crystal	space group	theory	remark	result	experimental value
face-centered cubic Rh	-	DFT (PBEsol)	doubtful	Young's modulus (Hill average) 429.2 GPa; elastic constant C44 207.4 GPa; Poisson's ratio (Hill average) 0.255; longitudinal speed of sound in a polycrystal 6.437 km/s	Young's modulus = 378 GPa (fcc, 293 K, dynamic), C44 = 184 GPa (fcc, 300 K), Poisson's ratio = 0.27, longitudinal speed of sound = 6 km/s
body-centered cubic Ta	-	DFT (PBEsol)	doubtful	Young's modulus (Hill average) 194.1 GPa; transverse speed of sound in a polycrystal 2.064 km/s; elastic Debye temperature 264.7 K	Young's modulus = 185 GPa (bcc, 293 K), transverse speed of sound = 2040 m/s (polycrystal), Debye temperature = 250 K (calorimetric, low-temperature limit)
WS₃ (tungsten sulfide)	P4/nmm, no. 129	DFT (PBEsol)	-	Young's modulus (Hill average) 38.28 GPa; Poisson's ratio (Hill average) 0.323	-
bcc In	-	DFT (PBE)	-	Young's modulus (Hill average) 8.44 GPa; Poisson's ratio (Hill average) 0.457	In (A6 (tetragonal), I4/mmm): Poisson's ratio = 0.455; In (I4/mmm): Young's modulus = 10.5 GPa (298 K)
AgGaSi	F-43m	DFT (PBE)	-	Young's modulus (Hill average) 10.45 GPa; Poisson's ratio (Hill average) 0.475	-
Sc	Im3̄m, no. 229	DFT (PBE)	-	Young's modulus (Hill average) 32.09 GPa; Poisson's ratio (Hill average) 0.399	Sc (P63/mmc): Poisson's ratio = 0.279 (polycrystal, 295 K); Sc (α, hcp, P63/mmc): Young's modulus = 75.2 GPa (300 K)
ZnSnO₂ (zinc tin oxide)	P4mm, no. 99	PBE+D3(BJ)	doubtful: the cell is unstable against strain in DFT	Young's modulus (Hill average) 34.57 GPa; Poisson's ratio (Hill average) 0.380	-
MgZnSe₂ (magnesium zinc selenide)	R3̄m, no. 166	DFT (PBE)	doubtful: the cell is unstable against strain in DFT	Young's modulus (Hill average) 43.58 GPa; Poisson's ratio (Hill average) 0.390; longitudinal speed of sound in a polycrystal 4.120 km/s; transverse speed of sound in a polycrystal 1.751 km/s; elastic Debye temperature 216.7 K	-